Simulation summary

Calculations on Hg4ZnS4Se [#160] with r2SCAN yield an average volume per atom of 25.3 Å3/atom.
With r2SCAN, we obtain for Cs2PtH2 [I4/mmm] an average volume per atom of 26.4 Å3/atom.
With PET-MAD-S 1.6+D3(BJ) (machine-learned potential), we obtain for hexagonal CdS (ε_biax = +4.5% in the (0001) plane) an average volume per atom of 25.8 Å3/atom. Experiment gives unstrained CdS (P63mc) a volume of 25.12 Å³/atom (diffraction).
Calculations on HgBe3S3Se [#160] with LDA yield an average volume per atom of 16.9 Å3/atom.
With HSE06, we obtain for CdMg5S5Se [#156] an average volume per atom of 23.7 Å3/atom.
Calculations on yttrium iridium rhodium carbide (YIrRh2C) [#123] with r2SCAN yield an average volume per atom of 14.5 Å3/atom.
Calculations on L12 TiCo3 [Pm-3m] (-1.2% biaxial strain in the (110) plane) with PBEsol (remark: doubtful: the cells may be in different spin or electronic states, so their differences needn't come from the stated change) yield an average volume per atom of 10.9 Å3/atom. Experiment gives unstrained TiCo3 (Pm-3m) a volume of 11.80 Å³/atom (diffraction).
With HSE06, we obtain for SrBiS2Cl [C2/m] an average volume per atom of 29.7 Å3/atom.
Calculations on Cu3TaS3Te [#160] with PET-OMat-S (machine-learned potential) yield an average volume per atom of 22.3 Å3/atom.
Calculations on zinc phosphide (Zn2P) [#225] with PBEsol yield an average volume per atom of 16.8 Å3/atom.
With HSE06, we obtain for magnesium hafnium zirconium nitride (Mg3HfZr5N3) [#8] an average volume per atom of 17.8 Å3/atom.
With PET-MAD-S 1.6 (machine-learned potential), we obtain for potassium telluride (K2Te) [#225] (uniaxial strain ∥ [001]: +4.5%) an average volume per atom of 46.1 Å3/atom. When unstrained K2Te (Fm-3m) is measured, the volume is 45.15 Å³/atom (diffraction).
With HSE06, we obtain for Hf4RhIn intermetallic [#123] (ε_biax = -2.4% in the (001) plane) an average volume per atom of 20.7 Å3/atom.
Calculations on Ga2AlP2As [I-4m2] (-2.25% biaxial strain in the (001) plane) with GFN1-xTB (tight binding) yield an average volume per atom of 21.9 Å3/atom.
With N12, we obtain for strontium palladium germanide (SrPdGe3) [#107] an average volume per atom of 20.0 Å3/atom.
Calculations on Bi2Te2Se [#71] with MACE-MPA-0 (machine-learned potential) yield an average volume per atom of 35.4 Å3/atom.
Calculations on hafnium niobium tantalum carbide (HfNb2TaC4) [#25] with PBEsol yield an average volume per atom of 11.3 Å3/atom.
With r2SCAN, we obtain for B11 TiAg [#129] an average volume per atom of 17.1 Å3/atom. In the lab, TiAg (P4/mmm) shows a volume of 17.17 Å³/atom (diffraction).
With HISS, we obtain for zinc tin silicide (Zn5SnSi) [#123] an average volume per atom of 17.7 Å3/atom.
With optPBE-vdW, we obtain for Cs2Cu2Cl2IBr [#38] (uniaxial strain ∥ [001]: +4.5%) an average volume per atom of 33.2 Å3/atom.
Calculations on Sc2GeSb2Te7 [P-3m1] (+1% biaxial strain in the (0001) plane) with SCAN+rVV10 yield an average volume per atom of 31.1 Å3/atom.
Calculations on titanium sulfide (Ti2S) [#194] with SCAN yield an average volume per atom of 16.0 Å3/atom. Measurements on Ti2S (Pnnm) find a volume of 14.72 Å³/atom (diffraction).
With r2SCAN+SOC, we obtain for BaIn2Ga2 intermetallic [#139] (external pressure of 2 GPa) an average volume per atom of 24.9 Å3/atom.
Calculations on Ba2Hg intermetallic [#139] with HISS yield an average volume per atom of 46.7 Å3/atom. Experimentally, it has a volume of 44.66 Å³/atom (diffraction).